We ran HSE06 on Zr (space group No. 225) and found that its N(E) within ~0.2 eV of E_F is 1.177 states/eV per atom, its ⟨v_F⟩ is 5.529 10⁵ m/s, its shear modulus (VRH average) is 41.66 GPa, its Young's modulus E in the Hill approximation is 108.2 GPa, its Poisson's ratio from the Hill-averaged bulk and shear moduli is 0.298 and its longitudinal acoustic velocity (polycrystalline average) is 4.729 km s⁻¹. Experimentally, Zr (P63/mmc) has a shear modulus of 36.3 GPa (sound velocities) and a longitudinal speed of sound of 4.65 km/s (polycrystal, 293 K). Experimentally, Zr (hcp, P63/mmc) has a Poisson's ratio of 0.33 (polycrystal, 97.6% purity, textured). Experimentally, Zr (hexagonal, P63/mmc) has a Young's modulus of 94.5 GPa (298 K).

We ran MS2 on CuGa2Te4 (space group No. 111) and found that its N(E) within ~0.2 eV of E_F is 0.495 states/eV per atom.

We ran PBEsol+SOC on MnIr3Al2 (space group No. 164) and found that its N(E) within ~0.2 eV of E_F is 0.371 states/eV per atom, its highest spin moment of any atom is 3.371 μ_B and its largest magnitude of the atomic orbital moment μ_L is 0.076 μ_B.

When Cs2Sc2Bi2S (space group No. 139) is calculated with r²SCAN-L, the N(E) within ~0.2 eV of E_F is 0.277 states/eV per atom.

We ran LDA on NbTiMoS6 (space group No. 156) and found that its N(E) within ~0.2 eV of E_F is 0.462 states/eV per atom.

When Sr2PtCoSi2 (space group No. 115) (under biaxial strain of -1.6% in the (001) plane) is calculated with HSE06, the N(E) within ~0.2 eV of E_F is 0.239 states/eV per atom.

When Ca5Ga4Ge (space group No. 123) (keeping the Ca5Ga4Sn lattice) is calculated with r²SCAN, the N(E) within ~0.2 eV of E_F is 0.425 states/eV per atom.

We ran LDA (VWN) on Sc2Ir (space group I4/mcm) and found that its N(E) within ~0.2 eV of E_F is 1.232 states/eV per atom.

We ran r²SCAN on TiAlMo5 (space group No. 42) (at 6 GPa) and found that its N(E) within ~0.2 eV of E_F is 0.662 states/eV per atom.

When Zr3Se (space group No. 63) (+3% axial strain in the [010] direction) is calculated with PBEsol, the N(E) within ~0.2 eV of E_F is 0.703 states/eV per atom, the strain energy E_s is 7.823 meV per atom and the uniaxial tensile stress (negative in compression) is 3.891 GPa.

We ran PBEsol on Nb6Cr (space group No. 12) (under biaxial strain of +3% in the (010) plane, other dimensions fixed) and found that its N(E) within ~0.2 eV of E_F is 1.350 states/eV per atom, its strain energy E_s is 34.88 meV per atom and its mean in-plane normal stress in the tension-positive convention is 10.86 GPa.

We ran PBEsol on TlPrS2 (space group No. 166) (keeping the KPrS2 lattice) (remark: doubtful: the run may have ended in a false, metastable or unconverged electronic or spin state) and found that its N(E) within ~0.2 eV of E_F is 2.041 states/eV per atom and its ⟨v_F⟩ is 0.466 10⁵ m/s.

We ran WC on PtCu3 (space group No. 25) and found that its N(E) within ~0.2 eV of E_F is 0.364 states/eV per atom.

When Ta2GaSe2 (space group R-3m) is calculated with OFR2, the N(E) within ~0.2 eV of E_F is 0.445 states/eV per atom.

When Po3P2 (space group No. 166) is calculated with r²SCAN+D3(BJ), the N(E) within ~0.2 eV of E_F is 0.112 states/eV per atom.

We ran WC on SrRh2O6 (space group No. 162) and found that its N(E) within ~0.2 eV of E_F is 0.967 states/eV per atom, its spin polarization ratio near the Fermi energy is 5.65 % and its highest spin moment of any atom is 0.113 μ_B.

When NbRhAl5 (space group P4/mmm) is calculated with HSEsol, the N(E) within ~0.2 eV of E_F is 0.326 states/eV per atom.

We ran r²SCAN on D019 Fe3Ga (uud spin arrangement) and found that its N(E) within ~0.2 eV of E_F is 1.010 states/eV per atom, its spin polarization ratio near the Fermi energy is 23.84 % and its highest spin moment of any atom is 2.568 μ_B. Experiment gives Fe3Ga (Fm-3m) an ordered moment of 1.7 μB (for Fe).

When TiMnCrO6 (space group No. 149) is calculated with TASK (remark: not the ground state), the N(E) within ~0.2 eV of E_F is 0.386 states/eV per atom, the spin polarization ratio near the Fermi energy is 100 % and the highest spin moment of any atom is 3.067 μ_B.

We ran WC on Cd3SeTe2 (space group No. 139) (at 3 GPa) and found that its N(E) within ~0.2 eV of E_F is 0.368 states/eV per atom.

When Ba2FePbS6 (space group P4/mmm) is calculated with PBEsol, the N(E) within ~0.2 eV of E_F is 0.667 states/eV per atom, the spin polarization ratio near the Fermi energy is -22.48 % and the highest spin moment of any atom is 2.748 μ_B.

When TiNb2Pb (space group No. 131) is calculated with AM05, the N(E) within ~0.2 eV of E_F is 1.628 states/eV per atom and the highest spin moment of any atom is 0.000 μ_B.

When Zr5Ga2C3 (space group R-3m) is calculated with PBEsol, the N(E) within ~0.2 eV of E_F is 0.309 states/eV per atom, the shear modulus (VRH average) is 103.2 GPa, the Young's modulus E in the Hill approximation is 250.8 GPa, the elastic modulus C11 is 309.4 GPa, the elastic modulus C12 is 81.13 GPa and the elastic modulus C13 is 76.11 GPa.

We ran HSE06 on Hf2OCl5 (space group No. 139) (under biaxial strain of -2% in the (001) plane) and found that its N(E) within ~0.2 eV of E_F is 0.227 states/eV per atom.

We ran HSE06 on In2AsB2P5 (space group No. 119) and found that its N(E) within ~0.2 eV of E_F is 0.388 states/eV per atom.

When V6C3O (space group No. 146) is calculated with r²SCAN, the N(E) within ~0.2 eV of E_F is 0.488 states/eV per atom.

We ran LDA on Mg6Pd2AlGa (space group Pmm2) (+1% uniaxial strain along [010], other dimensions held) and found that its N(E) within ~0.2 eV of E_F is 0.364 states/eV per atom.

When RuRh8 (space group No. 139) is calculated with vdW-DF3-opt1, the N(E) within ~0.2 eV of E_F is 1.139 states/eV per atom.

We ran rVV10 on Au4InSn2Sb (space group I4/mmm) and found that its N(E) within ~0.2 eV of E_F is 0.456 states/eV per atom.

We ran LDA on B2 MnPd (remark: not the ground state) and found that its N(E) within ~0.2 eV of E_F is 0.628 states/eV per atom, its spin polarization ratio near the Fermi energy is -60.36 % and its highest spin moment of any atom is 3.756 μ_B. Experimentally, MnPd (P4/mmm) has an ordered moment of 4.4 μB (for Mn, neutron diffraction).

When AgCuBi (space group I4/mmm) (-2.4% uniaxial strain along [100]) is calculated with SCAN+rVV10, the N(E) within ~0.2 eV of E_F is 0.397 states/eV per atom, the strain energy E_s is 2.842 meV per atom and the uniaxial tensile stress (negative in compression) is -1.657 GPa.

When Zr2Pd2Sn (space group No. 127) is calculated with BLYP, the N(E) within ~0.2 eV of E_F is 0.506 states/eV per atom.